DFT results

| compound | symmetry | case | lab value | functional | result |
|---|---|---|---|---|---|
| CdZnPtRh | Pmmm | - | - | hybrid DFT (HSE06) | near-Fermi-level density of states (DOS, window half-width ≈ 0.2 eV) 0.197 states/eV per atom; G$_{H}$ 60.47 GPa; Young's modulus (Voigt–Reuss–Hill average) 161.6 GPa; ν (Hill average) 0.336; polycrystalline P-wave velocity 4.361 km s⁻¹; transverse acoustic velocity v$_{T}$ in polycrystalline form 2.166 km s⁻¹ |
| Hf2Zr3Rh | R-3m | - | - | DFT (PBEsol) | near-Fermi-level density of states (DOS, window half-width ≈ 0.2 eV) 1.110 states/eV per atom; G$_{H}$ 49.15 GPa; Young's modulus (Voigt–Reuss–Hill average) 130.0 GPa; second-order elastic constant C$_{11}$ 171.1 GPa; second-order elastic constant C$_{12}$ 78.95 GPa; second-order elastic constant C$_{13}$ 97.84 GPa |
| L10 CoPt | P4/mmm | -1% uniaxial strain along [001] | CoPt (P4/mmm): ordered moment 1.7 μB (for Co, on a powder) | DFT (r2SCAN) | near-Fermi-level density of states (DOS, window half-width ≈ 0.2 eV) 0.770 states/eV per atom; average electron speed at the Fermi level 4.501 10⁵ m/s; spin polarization P close to the Fermi level -62.56 %; largest local spin magnetic moment μ$_{spin}$ 2.155 μB; energy difference ΔE with respect to the unstrained lattice 0.822 meV/atom; stress along the uniaxial loading direction (positive for tension) -2.188 GPa |
| ZnLiCsF$_{6}$ | P312 | lattice parameters set to CsLiHgF$_{6}$ values | - | DFT (LDA) | near-Fermi-level density of states (DOS, window half-width ≈ 0.2 eV) 1.602 states/eV per atom |
| ordered Ge$_{0.5}$Sn$_{0.5}$PbC | P3m1 | - | - | hybrid DFT (HSE06) | near-Fermi-level density of states (DOS, window half-width ≈ 0.2 eV) 0.305 states/eV per atom |
| ZrTe2 | R-3m | - | - | optB88-vdW | near-Fermi-level density of states (DOS, window half-width ≈ 0.2 eV) 0.277 states/eV per atom |
| inverse perovskite InCe$_{3}$N | - | - | - | PBEsol+SOC | near-Fermi-level density of states (DOS, window half-width ≈ 0.2 eV) 2.260 states/eV per atom; largest local spin magnetic moment μ$_{spin}$ 0.540 μB; largest magnitude of the atomic orbital moment μ$_{L}$ 0.303 μB |
| Sn$_{2}$PdTi$_{6}$ | P$\bar{6}$2m | - | - | BEEF-vdW | near-Fermi-level density of states (DOS, window half-width ≈ 0.2 eV) 1.047 states/eV per atom |
| RbTaF3 | Pm-3m | -2.25% biaxial strain in the (001) plane, other dimensions held | - | AM05 | near-Fermi-level density of states (DOS, window half-width ≈ 0.2 eV) 1.020 states/eV per atom |
| Zn$_{3}$V | P6$_{3}$/mmc | - | - | DFT (r2SCAN) | near-Fermi-level density of states (DOS, window half-width ≈ 0.2 eV) 0.350 states/eV per atom; largest local spin magnetic moment μ$_{spin}$ 1.282 μB |
| CrB-type ScSi | Cmcm | at 2.5 GPa | - | HSEsol | near-Fermi-level density of states (DOS, window half-width ≈ 0.2 eV) 0.390 states/eV per atom; average electron speed at the Fermi level 5.817 10⁵ m/s |
| RhIr$_{3}$Mn$_{2}$Ta$_{2}$ | Fmmm | - | - | AM05 | near-Fermi-level density of states (DOS, window half-width ≈ 0.2 eV) 0.884 states/eV per atom; spin polarization P close to the Fermi level -20.25 %; largest local spin magnetic moment μ$_{spin}$ 2.816 μB |
| MoGeAs | P4/nmm | - | - | MS0 | near-Fermi-level density of states (DOS, window half-width ≈ 0.2 eV) 0.688 states/eV per atom |
| MgTiPdIn | P4mm | on the lattice of MgTiCuIn | - | DFT (PBEsol) | near-Fermi-level density of states (DOS, window half-width ≈ 0.2 eV) 0.893 states/eV per atom; average electron speed at the Fermi level 2.850 10⁵ m/s; Drude plasma energy ħω_p averaged over directions 4.130 eV; in-plane Drude plasma frequency 3.794 eV; c-axis Drude plasma frequency 4.731 eV; orientationally averaged ρλ figure of merit 11.80 10⁻¹⁶ Ω m² |
| ZrSc$_{2}$Mg$_{2}$ | I4/mmm | - | - | TM | near-Fermi-level density of states (DOS, window half-width ≈ 0.2 eV) 0.854 states/eV per atom |
| WAl | P4/nmm | on the lattice of WSi | - | DFT (PBEsol) | near-Fermi-level density of states (DOS, window half-width ≈ 0.2 eV) 0.482 states/eV per atom; average electron speed at the Fermi level 4.252 10⁵ m/s |
| VS | Cm | lattice parameters set to NbS values | - | DFT (LDA) | near-Fermi-level density of states (DOS, window half-width ≈ 0.2 eV) 1.011 states/eV per atom; average electron speed at the Fermi level 1.363 10⁵ m/s; largest local spin magnetic moment μ$_{spin}$ 0.045 μB |
| Nb$_{2}$ScB$_{6}$ | P6/mmm | - | - | vdW-DF-cx | near-Fermi-level density of states (DOS, window half-width ≈ 0.2 eV) 0.217 states/eV per atom |
| InAu$_{2}$CuSb$_{2}$ | P$\bar{4}$m2 | lattice parameters set to AgAu$_{2}$InSb$_{2}$ values | - | DFT (PBEsol) | near-Fermi-level density of states (DOS, window half-width ≈ 0.2 eV) 0.354 states/eV per atom; Drude plasma energy ħω_p averaged over directions 4.572 eV; in-plane Drude plasma frequency 4.466 eV; c-axis Drude plasma frequency 4.776 eV; orientationally averaged ρλ figure of merit 18.12 10⁻¹⁶ Ω m²; basal-plane resistivity scaling figure of merit (ρ$_{0λ}$) 18.68 10⁻¹⁶ Ω m² |
| RuMo$_{2}$Ti | Immm | lattice parameters set to TiV$_{2}$Ru values | - | r²SCAN+rVV10 | near-Fermi-level density of states (DOS, window half-width ≈ 0.2 eV) 0.569 states/eV per atom; average electron speed at the Fermi level 6.388 10⁵ m/s |
| rock-salt ZrN | Fm-3m | - | - | vdW-DF3-opt1 | near-Fermi-level density of states (DOS, window half-width ≈ 0.2 eV) 0.332 states/eV per atom; average electron speed at the Fermi level 10.19 10⁵ m/s |
| NbTiHfN$_{3}$ | I4mm | under an applied pressure of 1.5 GPa | - | OFR2 | near-Fermi-level density of states (DOS, window half-width ≈ 0.2 eV) 0.335 states/eV per atom |
| NbMoS3Se | P3m1 | +1.5% uniaxial strain along [11-20] | - | LDA (VWN) | near-Fermi-level density of states (DOS, window half-width ≈ 0.2 eV) 0.490 states/eV per atom |
| Mg3Cu2 | P-3m1 | - | - | DFT (LDA) | near-Fermi-level density of states (DOS, window half-width ≈ 0.2 eV) 0.463 states/eV per atom |